Calculated properties

formula & space group & case & theory & calculated band gap [eV] & observed \\
\hline
KSbO3 & R-3 & - & PBE0@PBE & 4.94 & - \\
BaPI & Cc & +2.4% biaxial strain in the (100) plane, other dimensions held & HSE06@PBE & 0.94 & - \\
WMoS4 & P-6m2 & - & GW (G0W0@PBE) & 1.33 & WMoS4 (alloy, P63/mmc): band gap = 1.4 eV (photoluminescence at ambient conditions) \\
Ge2SbInTe5 & P3m1 & -1.2% biaxial strain in the (0001) plane & DFT (PBEsol) & 0.00 & - \\
trigonal MgHg2S2Se & P3m1, no. 156 & - & HSE06@PBE & 0.97 & - \\
HfNb2N3 & P2/m & at 15 GPa & revTPSS & 0.00 & - \\
orthorhombic CaMgAsBr & Pmm2, no. 25 & keeping the CaMgAsI lattice & PBE+SOC & 0.93 & - \\
rhombohedral WSTe & R3m, no. 160 & - & PBE+D3(BJ) & 0.53 & - \\
WMo2S6 & - & ultrathin sheet & HSE06@PBE & 2.43 & - \\
rhombohedral ZnSnPAs & R3m, no. 160 & - & WC & 0.00 & - \\
tetragonal CdZnTe2 & P-4m2, no. 115 & - & GW (G0W0@PBE) & 1.39 & - \\
rutile-type CrO2 & - & - & HSE06 hybrid DFT & 0.00 & - \\